Simulation summary

MACE-MPA-0 (machine-learned potential) predicts that monoclinic ordered Ta0.25Nb0.75N in C2/m, no. 12 has a bulk modulus of 274 GPa.

r2SCAN+rVV10 gives trigonal MgGe2ZrO5 in P3m1, no. 156 a density of 4.163 g/cm³, a mean distance to the nearest neighbour of 2.018 Å, a lattice constant a of 3.206 Å and a mean distance from the Zr site to its 6 nearest neighbours of 2.095 Å.

r2SCAN+rVV10 gives hexagonal AlTi3 in P63/mmc, no. 194 (+1% uniaxial strain along [0001]) an energy relative to the unstrained cell of 0.993 meV/atom and a uniaxial stress, positive in tension of 1.854 GPa.

r2SCAN meta-GGA gives orthorhombic CaSbI in Fmmm, no. 69 a density of states within about 0.2 eV of the Fermi level of 0.453 states/eV per atom.

PBE+U gives orthorhombic VNiAg2F7 in Imma, no. 74 a lattice constant a of 7.455 Å, a lattice constant b of 10.51 Å and a lattice constant c of 7.866 Å.

DFT (PBE) gives wurtzite ZnS (+0.5% uniaxial strain along [0001]) a lowest optical phonon at the zone centre (negative if imaginary) of 67.53 cm⁻¹, a mean electronic relative permittivity of 5.850, a long-wavelength refractive index (mean over directions) of 2.419 and a birefringence (extraordinary less ordinary index) of 0.029. Measurements on unstrained ZnS (phase not stated) find an electronic permittivity of 5 and a refractive index of 2.356 (Ag-activated). Measurements on unstrained ZnS (wurtzite, P63mc) find a size of the birefringence of 0.004 (single crystal, at 1400 nm).

SevenNet-l3i5+D3(BJ) (machine-learned potential) predicts that hexagonal InN (+1% biaxial strain in the (11-20) plane) (remark: without LO-TO splitting) has a highest zone-center phonon frequency of 559 cm-1. Experiment gives InN (F-43m) a highest zone-centre phonon of 457 cm⁻¹ (film, Raman scattering).

r2SCAN meta-GGA predicts that NbVO5 in Cm (-2.4% biaxial strain in the (001) plane) has a mean in-plane stress, positive in tension of -7.304 GPa.

PET-OMAD-S (machine-learned potential) gives orthorhombic VTi2C3 in Immm, no. 71 a volume of 9 Å³/atom.

PET-MAD-S 1.6 (machine-learned potential) predicts that monoclinic Nb3Ga3N8 in Pm, no. 6 has a shear modulus (Hill average) of 50.71 GPa, a Young's modulus (Hill average) of 133.3 GPa, a Poisson's ratio (Hill average) of 0.314, a longitudinal speed of sound in a polycrystal of 6.040 km/s, a transverse speed of sound in a polycrystal of 3.146 km/s and an elastic Debye temperature of 436.0 K.

PET-OMAD-S+D3(BJ) (machine-learned potential) predicts that orthorhombic SbSBr in Pnma, no. 62 (-2% biaxial strain in the (010) plane) has a volume of 23 Å³/atom. Experimentally, unstrained SbSBr (Pnma) has a volume of 26.75 Å³/atom (diffraction).

MACE-MPA-0 (machine-learned potential) predicts that monoclinic H2CdTiO4 in Pm, no. 6 has a lowest optical phonon at the zone centre (negative if imaginary) of 95.66 cm⁻¹.

DFT-LDA gives monoclinic ordered Al0.875Ga0.125As in Pm, no. 6 a formation energy of -0.4 eV/atom.

DFT (PBEsol) gives rhombohedral ordered Sn0.5Ge0.1Si0.4 in R3m, no. 160 (-1% biaxial strain in the (11-20) plane) a strain normal to the (11-20) plane of 0.976 %.

DFT (PBE) gives orthorhombic GaIn2ScN4 in Cmmm, no. 65 (-1.2% biaxial strain in the (001) plane) a mean electron effective mass of 0.13 m_e.

r2SCAN meta-GGA predicts that tetragonal Al2AgCo in P4/mmm, no. 123 (-3.6% biaxial strain in the (001) plane) has a net magnetic moment of 0.1 μB/atom.

DFT (PBE) gives Sn2SeTe in R-3m (remark: without LO-TO splitting) a highest zone-center phonon frequency of 125 cm-1.

MACE-MPA-0+D3(BJ) (machine-learned potential) gives YSc2In2N5 in R-3m a formation energy of -1.1 eV/atom.

DFT (PBE) gives trigonal CoCu in P-3m1, no. 164 a formation energy of 0.1 eV/atom.

DFT (PBEsol) predicts that monoclinic TaSiC2 in Pm, no. 6 (remark: doubtful: it includes the strain energy of another functional's geometry) has a formation energy of 0.1 eV/atom.

DFT (PBEsol) predicts that tetragonal ordered In0.5Ga0.5N in P-4m2, no. 115 (+1% biaxial strain in the (001) plane, other dimensions held) has a lowest optical phonon at the zone centre (negative if imaginary) of 146.5 cm⁻¹.

MACE-MPA-0 (machine-learned potential) gives cubic Mg2SiO4 in Fd-3m, no. 227 (+1.8% shear strain between [001] and [110]) (remark: without LO-TO splitting) a highest zone-center phonon frequency of 772 cm-1. In the lab, unstrained Mg2SiO4 (Fd-3m) shows a highest zone-centre phonon of 834 cm⁻¹ (Raman).

GFN1-xTB (tight binding) gives rhombohedral HfSi2N4 in R3m, no. 160 (on the lattice of GeSi2N4) a mean electron effective mass of 2.46 m_e.

PBE+rVV10L gives tetragonal TaTiBa2O6 in P4/mmm, no. 123 a density of states within about 0.2 eV of the Fermi level of 0.235 states/eV per atom.

Stillinger-Weber (force field) predicts that rhombohedral Zn5S2Se2Te in R3m, no. 160 has a volume of 23 Å³/atom.

DFT (PBEsol) gives cubic ZnCr3N in Pm-3m, no. 221 a volume of 11 Å³/atom.

r2SCAN meta-GGA predicts that β-Nb2N has a calculated band gap of 0.0 eV. In the lab, Nb2N (phase not stated) shows a band gap of 0 eV (a metal, no gap).

MACE-MPA-0 (machine-learned potential) predicts that rhombohedral Os2LiNa2O6 in R-3, no. 148 (remark: doubtful: it relaxed to a cell whose proportions differ from the given one's by over 8%) has a formation energy of -1.4 eV/atom.

DFT (PBE) predicts that orthorhombic ordered Si0.5Ge0.25Sn0.25 in Pmm2, no. 25 has a volume of 25 Å³/atom.

PBE+D3(BJ) gives 3R-MoS2 in R3m a volume of 17 Å³/atom. Experiment gives it a volume of 17.61 Å³/atom (diffraction).

DFT (PBE) predicts that trigonal Ca4As2S in P3m1, no. 156 (remark: doubtful) has a density of states within about 0.2 eV of the Fermi level of 0.520 states/eV per atom.

DFT (PBEsol) predicts that tetragonal InGa2PBi2 in I-4m2, no. 119 (+3% biaxial strain in the (001) plane) has a strain normal to the (001) plane of -3.356 %.